Relaxed structures from a DFT study of HfS2 (P-3m1) with Cl on 1.04% of the S sites (3.1×10²⁰ cm⁻³); bulk layered crystal, periodic array of neutral dopants, at the undoped r2SCAN+rVV10 lattice

They can include metastable forms, forms that only their symmetry keeps from distorting, and reference structures, such as a clean host or a free molecule. Many lattices were held, and may come from another functional.

A doped cell (1 Cl, 48 Hf and 95 S atoms), relaxed in r2SCAN+rVV10 on the undoped crystal's lattice:
144
Lattice="7.2609 12.5762 0 -7.2609 12.5762 0 0 0 17.6403" pbc="T T T"
Hf -3.639 6.315 0.02
Hf 3.639 6.315 0.02
Hf -5.426 9.411 0.02
Hf 5.426 9.411 0.02
Hf -1.788 15.714 0.02
Hf 1.788 15.714 0.02
Hf 0 18.864 0.018
Cl 0 2.096 1.434
S -1.815 5.213 1.418
S 1.815 5.213 1.418
S 0 8.378 1.433
S -5.469 11.542 1.418
S -1.821 11.531 1.433
S 1.821 11.531 1.433
S 5.469 11.542 1.418
S -3.654 14.686 1.418
S 3.654 14.686 1.418
S -1.818 17.815 1.444
S 1.818 17.815 1.444
S 0 20.963 1.444
S -3.622 8.389 1.456
S 3.622 8.389 1.456
S 0 14.662 1.456
S 0 4.191 4.447
S -1.815 7.335 4.447
S 1.815 7.335 4.447
S -3.632 10.481 4.447
S 0 10.48 4.445
S 3.632 10.481 4.447
S -5.447 13.625 4.447
S -1.817 13.625 4.447
S 1.817 13.625 4.447
S 5.447 13.625 4.447
S -3.632 16.768 4.448
S 0 16.769 4.449
S 3.632 16.768 4.448
S -1.815 19.912 4.449
S 1.815 19.912 4.449
S 0 23.058 4.448
Hf 0 -0.001 5.885
Hf -1.816 3.145 5.885
Hf 1.816 3.145 5.885
Hf -3.631 6.288 5.882
Hf 0 6.288 5.882
Hf 3.631 6.288 5.882
Hf -5.446 9.432 5.882
Hf -1.815 9.432 5.879
Hf 1.815 9.432 5.879
Hf 5.446 9.432 5.882
Hf -3.63 12.576 5.882
Hf 0 12.576 5.879
Hf 3.63 12.576 5.882
Hf -1.815 15.721 5.882
Hf 1.815 15.721 5.882
Hf 0 18.864 5.883
S 0 2.096 7.316
S -1.815 5.24 7.315
S 1.815 5.24 7.315
S -3.63 8.384 7.313
S 0 8.384 7.312
S 3.63 8.384 7.313
S -5.445 11.529 7.315
S -1.815 11.528 7.312
S 1.815 11.528 7.312
S 5.445 11.529 7.315
S -3.631 14.672 7.315
S 0 14.672 7.313
S 3.631 14.672 7.315
S -1.816 17.816 7.315
S 1.816 17.816 7.315
S 0 20.961 7.315
S 0 4.193 10.324
S -1.815 7.336 10.326
S 1.815 7.336 10.326
S -3.63 10.48 10.326
S 0 10.48 10.327
S 3.63 10.48 10.326
S -5.445 13.624 10.324
S -1.815 13.624 10.326
S 1.815 13.624 10.326
S 5.445 13.624 10.324
S -3.631 16.768 10.325
S 0 16.768 10.326
S 3.631 16.768 10.325
S -1.816 19.913 10.326
S 1.816 19.913 10.326
S 0 23.057 10.325
Hf 0 0.001 11.756
Hf -1.815 3.144 11.756
Hf 1.815 3.144 11.756
Hf -3.63 6.288 11.758
Hf 0 6.288 11.758
Hf 3.63 6.288 11.758
Hf -5.445 9.433 11.758
Hf -1.815 9.432 11.76
Hf 1.815 9.432 11.76
Hf 5.445 9.433 11.758
Hf -3.631 12.576 11.758
Hf 0 12.576 11.76
Hf 3.631 12.576 11.758
Hf -1.816 15.72 11.758
Hf 1.816 15.72 11.758
Hf 0 18.864 11.757
S 0 2.096 13.19
S -1.815 5.239 13.193
S 1.815 5.239 13.193
S -3.631 8.384 13.193
S 0 8.383 13.194
S 3.631 8.384 13.193
S -5.447 11.529 13.193
S -1.816 11.529 13.194
S 1.816 11.529 13.194
S 5.447 11.529 13.193
S -3.632 14.673 13.193
S 0 14.673 13.193
S 3.632 14.673 13.193
S -1.815 17.817 13.192
S 1.815 17.817 13.192
S 0 20.96 13.192
S 0 4.169 16.209
S -1.821 7.336 16.207
S 1.821 7.336 16.207
S -3.634 10.475 16.207
S 0 10.48 16.198
S 3.634 10.475 16.207
S -5.465 13.636 16.209
S -1.813 13.63 16.207
S 1.813 13.63 16.207
S 5.465 13.636 16.209
S -3.595 16.789 16.177
S 0 16.77 16.212
S 3.595 16.789 16.177
S -1.814 19.911 16.212
S 1.814 19.911 16.212
S 0 23.016 16.177
Hf -5.344 15.779 17.547
Hf 5.344 15.779 17.547
Hf 0 25.035 17.547
Hf 0 6.292 17.629
Hf -1.807 9.437 17.636
Hf 1.807 9.437 17.636
Hf -3.627 12.574 17.629
Hf 0 12.567 17.636
Hf 3.627 12.574 17.629
